Calculated properties

formula; symmetry; case; method; remark; result; experiment
TiPt6Sn; P4/mmm, no. 123; -; HSE12s+SOC; -; density of states within about 0.2 eV of the Fermi level 0.223 states/eV per atom; -
ScPt2Pb; Cmcm, no. 63; -; HSE; -; volume 19.5 Å³ per atom; -
Ba2BiBr; R-3m, no. 166; -; AM05; doubtful: it includes the strain energy of another functional's geometry; formation energy -1.44 eV per atom; -
ordered inverse spinel Zn2TiO4; -; -; EV93; -; calculated smallest direct gap 2.502 eV; Zn2TiO4 (cubic inverse spinel, Fd-3m): optical gap 3.56 eV (direct Tauc plot, phase assigned within multiphase powder, diffuse reflectance Tauc plot)
Y2Ag2ZrSnS8; C2/m, no. 12; -; r²SCAN; doubtful: the gap is so narrow that the bands may be inverted; electron effective mass 0.28 electron masses; -
FeB4; Pnnm; +3% biaxial strain in the (001) plane, other dimensions held; M11-L; -; density of states within about 0.2 eV of the Fermi level 0.354 states/eV per atom; -
W; Cccm, no. 66; -; HSE; -; volume 16.3 Å³ per atom; W (Im-3m): volume 15.85 Å³/atom (diffraction)
Sn3Ge7Si2; Cm, no. 8; (010) in-plane biaxial strain of -1%; PET-OMat-S (machine-learned potential); -; volume 25.8 Å³ per atom; -
Zr2Cu3AgGe4; C222, no. 21; -; GGA-PBEsol; -; volume 15.8 Å³ per atom; -
B5PN2Sb2; I-4m2, no. 119; -; PET-OMAD-S (machine-learned potential); without LO-TO splitting; highest zone-center phonon 831 cm⁻¹; -
Mn2Mo3Pt2Ni3; P4/mmm, no. 123; -; AM05; -; magnetic moment 0.75 μB per atom; -
Tl2TeO4; I4/mmm, no. 139; -; HSE12; -; calculated band gap 2.26 eV; -